First-principles data

According to LDA, the niobium cobalt silicide NbCoSi (F-43m) has a volume per atom of 14.1 Å3/atom.
According to HSE06, the indium gallium tungsten oxide InGaWO6 (P-31c) has a theoretical E_gap of 4.12 eV.
According to r²SCAN, Sr2Pd4As3 (I-4m2) has a unit-cell parameter a of 4.338 Å, a cell parameter along the c axis of 19.95 Å, a D_calc of 7.304 g/cm^3, a mean NN distance of 2.657 Å, a minimum first-shell coordination distance d_min of As of 2.421 Å and a longest As bond length in the first coordination shell of 2.887 Å.
According to rSCAN, Ba2Cl2OS (C2) has a CBM effective mass of 1.02 m_0.
According to rMS-RPBEl, the manganese niobium vanadium oxide Mn2NbVO8 (P2/m) (remark: doubtful: it includes the strain energy of another functional's geometry) has a formation enthalpy of -2.01 eV atom⁻¹.
At the HSE06 level, KO8S2Sc (C2/m) shows a theoretical E_gap of 6.43 eV.
According to HSE06+BSE, scheelite-type CaMoO4 (I41/a) (+1.6% biaxial strain in the (100) plane) has a binding energy E_bind of the lowest momentum-direct exciton of 1.468 eV, an energy of the lowest optically active exciton of 3.922 eV and a n_BSE(589 nm) of 2.067. As measured, unstrained CaMoO4 (I41/a) has a refractive index of 1.97.
At the GFN1-xTB (tight binding) level, the calcium gallium oxide CaGa4O7 (C2/c) shows a volume per atom of 13.3 Å3/atom. Measurements on it find a volume of 13.36 Å³/atom (diffraction).
According to r²SCAN, intermetallic Pt12In2AlGa (I4/mmm) (remark: doubtful: it includes the strain energy of another functional's geometry) has a formation enthalpy of -0.51 eV atom⁻¹.
At the PBEsol level, intermetallic Y3FeMg5 (P-62m) (remark: not the ground state) shows a net spin moment of 0.32 Bohr magnetons per atom.
According to PBEsol+D3(BJ), Hg3STe2 (C2) (ordering with C2 symmetry, 48% of pairs unlike) (remark: doubtful: it relaxed to a cell whose proportions differ from the given one's by over 8%) has a theoretical E_gap of 0.00 eV.
At the r²SCAN level, Be2C3 (Pnnm) shows a formation enthalpy of 0.24 eV atom⁻¹.
At the r²SCAN level, the lead cadmium tin telluride Pb2CdSnTe4 (I4/mmm) shows a volume per atom of 32.6 Å3/atom.
According to HSE06, the cesium iron iodide CsFeI3 (P6_3/mmc) (ferromagnetic) has a volume per atom of 41.3 Å3/atom.
At the HSE06 level, ZnPo (Fm-3m) shows a B0 of 53 GPa.
According to rev-vdW-DF2, ClPTe (P3m1) (same cell size and shape as TeAsCl) has a theoretical E_gap of 0.74 eV.
At the r²SCAN level, intermetallic Nb2MoAl (Pm-3m) shows a D(E) averaged from about 0.4 eV below to about 0.4 eV above EF of 0.731 states/eV per atom and an energy relative to the Fm-3m ordering of -44.23 meV atom⁻¹.
According to MACE-MPA-0 (machine-learned potential), the uranium nickel silicide UNi2Si2 (P4/nmm) (remark: not the ground state) has a lowest Γ-point phonon frequency excluding acoustic modes (imaginary reported as negative) of 61.69 cm^-1.
According to BLYP, the lead cadmium zinc selenide Pb2CdZnSe4 (Pm) has a mh* (harmonic average over directions) of 0.640 m_0.
According to PBEsol, Ni4AgSn2Sb (I4/mmm) has a D(E) averaged from about 0.2 eV below to about 0.2 eV above EF of 0.666 states/eV per atom.
According to r²SCAN, Tl2ZnF4 (I4/mmm) (+2% biaxial strain in the (001) plane) has a strong-absorption edge at α = 10 × 10⁴ cm⁻¹ of 4.378 eV, a reflectance at 589 nm of 9.870 %, a refractive index n (λ = 589 nm) of 1.916, an extinction coefficient κ (λ = 589 nm) of 0.000, a refractive index n (λ = 193 nm) of 1.880 and an extinction coefficient κ (λ = 193 nm) of 0.731.
According to PBEsol+D3, defect chalcopyrite HgIn2Te4 has a formation enthalpy of -0.27 eV atom⁻¹.
At the TPSSh level, Al2K2SSe3 (Pm) shows a theoretical E_gap of 3.79 eV.
According to vdW-DF-C09, intermetallic NbWAl6 (C2/m) has a D(E) averaged from about 0.2 eV below to about 0.2 eV above EF of 0.429 states/eV per atom.